Task: estimate the DFT-PBE result for NbC (Fm-3m) (on the lattice of HfC) (remark: doubtful; without LO-TO splitting).
Answer: highest zone-center phonon 401 cm⁻¹
Experimentally, unstrained NbC (Fm-3m) has a zone-centre TO phonon of 17 THz, or 567 cm⁻¹ (zone-centre optical mode, TO and LO not distinguished).

Q: What does GFN1-xTB (tight binding) give for Nb2Se3 (P21/m) (+1.2% uniaxial strain along [100])?
A: The theoretical band gap is 0.00 eV.
In the lab, unstrained Nb2Se3 (P21/m) shows a band gap of 0 eV (a metal, no gap).